PET-OMAD-S (machine-learned potential) run on GaLaSe₃ [Pm3̄m] finished: volume = 24 Å³/atom
r²SCAN run on rock-salt strontium monotelluride, uniaxial strain ∥ [111]: +2% finished: volume = 38 Å³/atom
PBEsol run on In2AlN3 [P3m1], -1% biaxial strain in the (10-10) plane finished: volume = 14 Å³/atom
PET-OMat-S (machine-learned potential) run on Hg₃Li [P6₃/mmc], under biaxial strain of +2.4% in the (0001) plane finished: volume = 23 Å³/atom
PBEsol run on In2PAs [P-4m2] finished: volume = 27 Å³/atom
PBE run on B2 AuZn [Pm3̄m] finished: volume = 16 Å³/atom [experimental value: volume 16.23 Å³/atom (diffraction)]
PBEsol run on LaNaO₆Sn₂ [I4̄2m] finished: volume = 13 Å³/atom
PBEsol run on AlAsBi₃Ga₂In [Cm] finished: volume = 31 Å³/atom
PBEsol run on ordered Nb₀.₄Ta₀.₆C [R3m] finished: volume = 13 Å³/atom
PBE run on ScInYN3 [P-3m1], +1.5% biaxial strain in the (0001) plane finished: volume = 13 Å³/atom
PBE run on Cl₃PY₂ [P4/mmm] finished: volume = 27 Å³/atom
PBE+D3(BJ) run on HfSnPtSe6 [P3m1] finished: volume = 23 Å³/atom